Computed values

[SOGGA] CaLaAuIn (F-43m): bulk modulus B = 58 GPa
[HSE06+BSE] MgTa2O6 (P42/mnm): lowest direct exciton binding energy = 0.448 eV, refractive index at 589 nm including excitonic effects = 2.326; vs observed: refractive index = 2.07 (in the basal plane, direct focusing in a polarizing microscope)
[HSE06 hybrid DFT] AgAuSn8 (C222), +2% biaxial strain in the (100) plane: mean atomic volume = 26.0 Å3/atom
[PET-MAD-S 1.6 (machine-learned potential)] rhombohedral SrRaF2 (R-3m, no. 166): ΔEf = -3.09 eV/atom
[MACE-MPA-0 (machine-learned potential)] orthorhombic CdHgBeTe3 (Imm2, no. 44): mean atomic volume = 31.6 Å3/atom
[MACE-MPA-0 (machine-learned potential)] 2H-CuScO2: ΔEf = -2.51 eV/atom
[GGA-PBEsol] monoclinic InAgCu4 (C2/m, no. 12), in the Au4AgIn lattice: mean nearest-neighbour (NN) spacing = 2.711 Å, average of the 12 shortest interatomic distances from the Cu site = 2.909 Å
[PBEsol+SOC] tetragonal In2PtSc3 (P4/mmm, no. 123): calculated band gap = 0.00 eV
[vdW-DF2] tetragonal In5P2As3 (I-4m2, no. 119): ΔEf = -0.22 eV/atom
[r2SCAN+SOC] TiPdCuGa (F-43m): density of states N(E) averaged over approximately EF ± 0.2 eV = 0.431 states/eV per atom
[PET-MAD-S 1.6 (machine-learned potential)] monoclinic PbSrBa2Te4 (P2/m, no. 10): mean atomic volume = 39.6 Å3/atom
[HSE06 hybrid DFT] cubic AlZnRh2 (Fm-3m, no. 225), +2% [001] uniaxial strain: calculated band gap = 0.00 eV
[r2SCAN+SOC] rhombohedral BiZn3Ca3As2H3 (R3, no. 146): ΔEf = -0.68 eV/atom
[GGA-PBEsol] tetragonal In2BP3 (I-4m2, no. 119), ε_biax = -2.4% in the (001) plane (remark: without LO-TO splitting): highest-frequency Γ mode without LO–TO splitting = 620 cm^-1
[r2SCAN meta-GGA] orthorhombic Li2K3I5 (Imm2, no. 44): mean atomic volume = 39.9 Å3/atom
[r2SCAN meta-GGA] L12 Pt3Zr (Pm-3m, no. 221), ε_biax = -0.75% in the (001) plane: mean atomic volume = 16.1 Å3/atom; vs observed: unstrained Pt3Zr (Pm-3m): volume = 15.88 Å³/atom (diffraction)
[HSE06 hybrid DFT] Ba2NaIn (Fm-3m): density of states N(E) averaged over approximately EF ± 0.2 eV = 0.837 states/eV per atom, mean carrier speed at the Fermi energy = 2.784 10⁵ m/s
[GGA-PBEsol] VNbMo4 (P-3m1): mean atomic volume = 15.2 Å3/atom
[HSEsol] Hf2PdSi2 (Immm), at 3 GPa (remark: without LO-TO splitting): highest-frequency Γ mode without LO–TO splitting = 482 cm^-1
[r2SCAN meta-GGA] MgCaPt2Al2 (P-3m1): ΔEf = -0.95 eV/atom
[HSE06 hybrid DFT] monoclinic LuYLi6P4 (C2/m, no. 12) (remark: doubtful): me* = 0.32 m_e
[GGA-PBEsol] rhombohedral Ca3Sr3SiS8 (R-3m, no. 166): ΔEf = -1.82 eV/atom
[r2SCAN meta-GGA] cubic Sn2Sc6O (Fm-3m, no. 225): ΔEf = -1.11 eV/atom
[GGA-PBEsol] hexagonal Ir3Re (P63/mmc, no. 194): phonon resistivity ρph perpendicular to c at room temperature = 19.42 μΩ·cm, ρph(300 K) along c = 19.24 μΩ·cm, λ = 0.640, electron mean free path at room temperature = 4.126 nm
[GGA-PBEsol] tetragonal Ga7As6P (I-4m2, no. 119): bulk modulus B = 71 GPa
[r2SCAN+SOC] monoclinic Sc3K3Se2STe3 (Cm, no. 8), uniaxial strain ∥ [100]: +1.6%, transverse dimensions constant: strain energy = 1.719 meV per atom, uniaxial stress (tension positive) = 1.184 GPa
[GGA-PBEsol] tetragonal AlWTi2 (P4/mmm, no. 123): density of states N(E) averaged over approximately EF ± 0.4 eV = 0.661 states/eV per atom
[HSE06+D3(BJ)] orthorhombic InBNAs (Amm2, no. 38): calculated minimum direct energy gap = 1.894 eV
[HSE06 hybrid DFT] Pd5Pt3Si4 (I-42m): bulk modulus B = 193 GPa
[HSE06 hybrid DFT] D022 Al3Hf: frequency of the lowest Γ-point optical mode (negative values denote imaginary frequencies) = 133.4 cm^-1
[PET-OMat-S (machine-learned potential)] monoclinic SnPb3Se2S2 (C2/m, no. 12): shear modulus (VRH average) = 23.99 GPa, Hill-averaged Young's modulus = 61.73 GPa, maximum phonon frequency at Γ (simulation cell) = 188.4 cm^-1, mixing energy relative to Pb3SnS4 and Pb3SnSe4 in the C2/m structure = 7.931 meV per atom, νH = 0.287, longitudinal sound speed in the polycrystalline material = 3.352 km/s
[GGA-PBEsol] monoclinic K4H2ClBr (P2/m, no. 10) (remark: without LO-TO splitting): highest-frequency Γ mode without LO–TO splitting = 602 cm^-1